DFT results

We ran MACE-MPA-0 (machine-learned potential) on CaFe2ZrO6 [R32] (remark: without LO-TO splitting) and found that its highest-frequency Γ mode without LO–TO splitting is 542 1/cm. We ran DFT (PBE) on Rb3Ge3Br2ClI6 [Cm] (ε_biax = +1.5% in the (001) plane, all other strains zero) and found that its electron band mass is 0.09 m0. When tetragonal silicon(IV) sulfide (biaxial ε∥ = -1.5%, (001) plane) is calculated with PBEsol0, the calculated direct gap Eg,dir is 4.386 eV. We ran mBJ on AlNO4 [P3221] and found that its electron band mass is 0.77 m0. We ran PBE+D3(BJ) on gallium monosulfide (GaS) [R-3m] (-2% [1-100] uniaxial strain) and found that its ⟨ε⊥⟩ is 0.479 %. We ran DFT-LDA on ZrWMo2N4 [P2/m] (P = 4.5 GPa) and found that its calculated band gap is 0.00 eV. We ran PW91 on TiWO5 [Amm2] (remark: doubtful: it includes the strain energy of another functional's geometry) and found that its formation energy from the elements is -2.48 eV/atom. When ordered Rb0.5K1.5Se [P6/mmm] is calculated with DFT (PBEsol) (remark: doubtful), the density of states N(E) averaged over approximately EF ± 0.2 eV is 0.120 states/eV per atom. When ordered Ge0.25Si0.75 [Pmn2_1] (biaxial ε∥ = +1.5%, (010) plane) is calculated with PBEsol+SOC, the calculated band gap is 0.33 eV. We ran PET-OMat-S (machine-learned potential) on Mn6SnGeC2 [P4/mmm] (biaxial ε∥ = -3%, (001) plane) and found that its strain-induced change in total energy is 24.94 meV/atom and its ⟨σ∥⟩ (tension positive) is -13.12 GPa. When BaZr3O6 [P4/mmm] is calculated with RPBE, the density of states N(E) averaged over approximately EF ± 0.2 eV is 0.534 states/eV per atom. We ran revPBE on PdNi [R-3m] and found that its magnetization M is 0.51 μ_B/atom. When AuScSn2O6 [Pmm2] (at 2.5 GPa) is calculated with DFT (PBEsol), the calculated direct gap Eg,dir is 1.027 eV. When bismuth monotelluride (BiTe) [Fm-3m] (biaxial ε∥ = +1.5%, (110) plane) is calculated with PW91, the calculated band gap is 0.00 eV. We ran DFT (PBEsol) on AlInGa4P4As2 [Cm] (-2% biaxial strain in the (100) plane) (remark: doubtful) and found that its electron band mass is 0.30 m0. We ran DFT (PBEsol) on WVSn2S8 [C2/m] and found that its lattice constant a is 12.28 Å, its cell length b is 7.589 Å, its c-axis length is 6.535 Å, its theoretical density is 4.649 g/cc, its average nearest-neighbour interatomic distance is 2.396 Å and its cell angle beta (conventional cell) is 121.3 °. We ran MS2 on ZnAg2Sn [Fm-3m] (remark: doubtful: it includes the strain energy of another functional's geometry) and found that its formation energy from the elements is 0.08 eV/atom. When ZrTa4C5 [R-3m] (P = 10 GPa) is calculated with DFT (PBE), the lattice constant a is 3.162 Å, the c-axis length is 38.78 Å, the theoretical density is 12.98 g/cc, the average nearest-neighbour interatomic distance is 2.226 Å, the min. Ta–1NN distance is 2.216 Å and the maximum distance from Ta to its first-shell neighbors is 2.230 Å. We ran PET-MAD-S 1.6 (machine-learned potential) on hexagonal-diamond Ge [P63/mmc] (-1% uniaxial strain along [11-20]) and found that its cell volume per atom is 22.9 Å³/atom. In experiments on unstrained Ge (Fd-3m), the volume is 22.64 Å³/atom (298 K, diffraction). We ran DFT (PBE) on AgAl3 [Pm-3m] (remark: without LO-TO splitting) and found that its highest-frequency Γ mode without LO–TO splitting is 269 1/cm. We ran HSEsol on TaNb2VO10 [Pm] (-1% uniaxial strain along [010]) and found that its calculated band gap is 2.92 eV. When NiPt3Si4 [Pm] is calculated with MACE-MPA-0 (machine-learned potential) (remark: without LO-TO splitting), the highest-frequency Γ mode without LO–TO splitting is 406 1/cm. We ran DFT (PBEsol) on chalcopyrite silver gallium disulfide (P = 1 GPa) (remark: doubtful) and found that its one-third of the trace of the high-frequency dielectric tensor is 7.575 and its directionally averaged long-wavelength refractive index is 2.752. Measurements on AgGaS2 (I-42d) at ambient pressure find an electronic permittivity of 5.7 (optical reflectivity). Measurements on AgGaS2 (chalcopyrite, I-42d) at ambient pressure find a refractive index of 2.4 (mid-infrared). We ran PET-OMAD-S (machine-learned potential) on LuInN2 [P4/mmm] and found that its lowest zone-centre optic mode frequency (negative when imaginary) is 113.7 1/cm. When In5Bi3 [I4/mcm] (-0.75% uniaxial strain along [110]) is calculated with DFT (PBE), the cell volume per atom is 29.5 Å³/atom. When ordered Ge0.2Si0.8 [Cm] is calculated with HSE06@PBE, the calculated direct gap Eg,dir is 1.511 eV. When ordered PbGe0.5Si2.5 [Cm] is calculated with DFT (PBEsol), the cell volume per atom is 24.3 Å³/atom. When LiH4CoO4 [P-1] is calculated with rVV10, the formation energy from the elements is -1.28 eV/atom. When Na2Be2O3 [P21/c] is calculated with HSE06@PBE, the calculated direct gap Eg,dir is 6.183 eV. We ran EAM (force field) on TaWAl10 [P312] (-2.4% [11-20] uniaxial strain) and found that its strain-induced change in total energy is 2.064 meV/atom and its tension-positive uniaxial stress is -1.680 GPa. We ran DFT (PBEsol) on Nb2CN [P3m1] (biaxial ε∥ = +1.5%, (0001) plane) and found that its out-of-plane strain normal to (0001) is -2.364 %. When Hf5Al2C3 [R-3m] is calculated with DFT (PBE), the formation energy from the elements is -0.81 eV/atom.